{"compound": "In₂PBi", "space_group": "P3m1", "method": "MACE-MPA-0 (machine-learned potential)", "volume [Å³ per atom]": 33}
{"compound": "GeSi₂O₆", "space_group": "C222", "system": "+1% uniaxial strain parallel to [010]", "method": "rigid-ion Morse (force field)", "volume [Å³ per atom]": 15}
{"compound": "vacancy-ordered double perovskite Rb2TeBr6", "space_group": "Fm-3m", "method": "PBE", "volume [Å³ per atom]": 38}
{"compound": "ReW₃Se₄Te₄", "space_group": "P3m1", "method": "rVV10", "volume [Å³ per atom]": 24}
{"compound": "Ba₃Al₂Si₂", "space_group": "Immm", "method": "LDA", "volume [Å³ per atom]": 29, "measured": "volume 29.86 Å³/atom (diffraction)"}
{"compound": "Ta₃NbC₄", "space_group": "Cmmm", "system": "+2% isotropic strain within the (001) plane", "method": "MACE-MPA-0 (machine-learned potential)", "volume [Å³ per atom]": 12}
{"compound": "GeSi2C2Sn", "space_group": "Cm", "system": "-0.75% biaxial strain in the (100) plane", "method": "PET-OMat-S (machine-learned potential)", "volume [Å³ per atom]": 15}
{"compound": "Ge₇Si", "space_group": "C2/m", "system": "+1% isotropic strain within the (001) plane", "method": "GFN1-xTB (tight binding)", "volume [Å³ per atom]": 24}